Computed values

We ran DFT-PBEsol on a neutral Si interstitial in Co3NiSi8 [Cmmm] (24-atom cell) and found that its density of states within about 0.4 eV of the Fermi level is 0.245 states/eV per atom. We ran SCAN on the Fe2P-type GePt2 (10-10) surface (11.7 Å film) and found that its density of states within about 0.2 eV of the Fermi level is 0.285 states/eV per atom. When the C2SiTi (11-20) surface [P3m1] (4.9 Å film) is calculated with PW91, the ionization energy is 4.28 eV. We ran DFT-PBEsol on the Li2MgTl (110) surface [Fm-3m] (9.4 Å film) and found that its work function is 3.55 eV. We ran GFN1-xTB (tight binding) on Co3RuSi8 [Pm-3m] and found that its shear modulus (Hill average) is 21.10 GPa, its Young's modulus (Hill average) is 60.57 GPa, its elastic constant C11 is 169.8 GPa, its elastic constant C12 is 150.2 GPa, its elastic constant C44 is 35.03 GPa and its highest zone-centre vibration of the computed cell is 377.2 cm⁻¹. We ran DFT-PBEsol on the Cu (110) surface [Fm-3m] (5.1 Å film) and found that its work function is 4.57 eV. As measured, it has a work function of 4.48 eV (single crystal, (110) face, photoelectric yield). When Al6In [C2/m] is calculated with PET-OMAD-S (machine-learned potential), the bulk modulus is 69 GPa. We ran DFT-PBE on a free-standing 2D crystal of I3Sb and found that its calculated band gap is 2.22 eV. We ran DFT-PBE on Mo3S8Ta [P-6m2] and found that its density of states within about 0.4 eV of the Fermi level is 0.173 states/eV per atom. When AuCoIn2 [Cmmm] is calculated with DFT-PBEsol, the energy of formation is 0.05 eV/atom. We ran DFT-PBE on a neutral vacancy on the Ba sublattice (site 1 of 2) in Ba3O9TaTi2 [P-3m1] (30-atom cell) and found that its density of states within about 0.4 eV of the Fermi level is 0.000 states/eV per atom. We ran DFT-PBE on Ba5Sn3 [Fmmm] and found that its density of states within about 0.4 eV of the Fermi level is 0.602 states/eV per atom. We ran HSE06@PBE on the 4H-CSi (10-10) surface [P63mc] (5.3 Å film, hydrogen-capped) and found that its calculated smallest direct gap is 4.226 eV. As measured, bulk CSi (cubic, F-43m) has a smallest direct gap of 6.0 eV (300 K). We ran r2SCAN+D3(BJ) on Cd at the In position in a sheet of GaInO2 (25% Cd) (remark: doubtful) and found that its work function is 4.08 eV. When C at the N position in HLi4N [C2/c] (1 in 4) is calculated with r2SCAN+D3(BJ) (remark: doubtful: it includes the strain energy of another functional's geometry), the substitution energy is 3.99 eV. When a sheet of SnS2 is calculated with RPBE+D3, the electron affinity is 5.10 eV. We ran MACE-MPA-0+D3(BJ) (machine-learned potential) on O4SiTi [Cmmm] (remark: without LO-TO splitting) and found that its top optical phonon is 853 cm-1. When the Ge2N3Na (110) surface [Cmc21] (10.1 Å film) is calculated with HSE06@PBE, the electron affinity is 2.44 eV. We ran SCAN on a neutral vacancy on the Ga sublattice in GaN4Sc3 [P4/mmm] (32-atom cell) and found that its calculated widest gap near the Fermi level is 0.719 eV and its calculated gap between filled and empty levels is 0.000 eV. When Pt at the Mn position in MnO4V [Cmmm] (1 in 4) is calculated with DFT (LDA), the density of states within about 0.4 eV of the Fermi level is 0.476 states/eV per atom, the spin polarisation near the Fermi level is -29.38 % and the largest spin moment on one atom is 2.331 μB. When a neutral C vacancy in Ta4GeC3 [P-43m] (64-atom cell, from the pure elements) is calculated with DFT (r2SCAN), the defect formation energy is 2.24 eV. When As substituting for S (site 1 of 2) in Cd3SSe2 [Cm] (1 in 6) is calculated with DFT (r2SCAN), the substitution energy is 2.37 eV. We ran MACE-MPA-0 (machine-learned potential) on BaO6SrTeZn [F-43m] (remark: doubtful: the cell and its end members may not have kept one structure) and found that its energy of mixing from Ba2ZnTeO6 and Sr2ZnTeO6 in the Fm-3m structure is 7.192 meV/atom. We ran DFT-PBEsol on a neutral Zr vacancy in Zr2Ti3N5 [R-3m] (40-atom cell) and found that its density of states within about 0.4 eV of the Fermi level is 0.349 states/eV per atom.